Measurements on Si0.5Ge0.5 (diamond-type random alloy, Fd-3m) find a highest zone-centre phonon of 490 cm⁻¹ (film, 300 K, Raman scattering). With Tersoff (force field), we obtain for ordered Si$_{0.5}$Ge$_{0.5}$ (Amm2, no. 38) (-1.2% biaxial strain in the (100) plane) (remark: without LO-TO splitting) a highest Γ-point phonon frequency of 518 cm^-1.

Calculations on ZnAgMg$_2$ (Fm$\bar{3}$m, no. 225) with DFT-PBE (remark: without LO-TO splitting) yield a highest Γ-point phonon frequency of 225 cm^-1.

With DFT (LDA), we obtain for hcp Al (P63/mmc) (remark: without LO-TO splitting) a highest Γ-point phonon frequency of 328 cm^-1.

Calculations on PbLi$_2$PAs (P4mm, no. 99) with PET-OMAD-S (machine-learned potential) (remark: without LO-TO splitting) yield a highest Γ-point phonon frequency of 414 cm^-1.

Calculations on Cs$_2$GeCl$_6$ (Fm$\bar{3}$m, no. 225) (-0.75% biaxial strain in the (001) plane) with PET-MAD-S 1.6 (machine-learned potential) (remark: without LO-TO splitting) yield a highest Γ-point phonon frequency of 296 cm^-1.

With MACE-MPA-0 (machine-learned potential), we obtain for AgCuPtSn (F-43m) (remark: without LO-TO splitting) a highest Γ-point phonon frequency of 150 cm^-1.

Calculations on ZrCl$_4$ (P2/c, no. 13) (+1.2% uniaxial strain along [100]) with PBE+D3(BJ) (remark: without LO-TO splitting) yield a highest Γ-point phonon frequency of 396 cm^-1.

With DFT-r2SCAN, we obtain for LiCoAl2 (Fm-3m) (remark: without LO-TO splitting) a highest Γ-point phonon frequency of 504 cm^-1.

Calculations on Mg$_2$HgS$_2$Se (Imm2, no. 44) with SevenNet-0+D3(BJ) (machine-learned potential) (remark: without LO-TO splitting) yield a highest Γ-point phonon frequency of 327 cm^-1.

With DFT-PBE, we obtain for Sc4AlN5 (I4/mmm) (at 5 GPa) (remark: without LO-TO splitting) a highest Γ-point phonon frequency of 759 cm^-1.

With revPBE+SOC, we obtain for an ultrathin sheet of MoSe$_2$ (remark: without LO-TO splitting) a highest Γ-point phonon frequency of 339 cm^-1.

Calculations on A15 SnZr$_3$ with DFT-PBEsol (remark: without LO-TO splitting) yield a highest Γ-point phonon frequency of 233 cm^-1.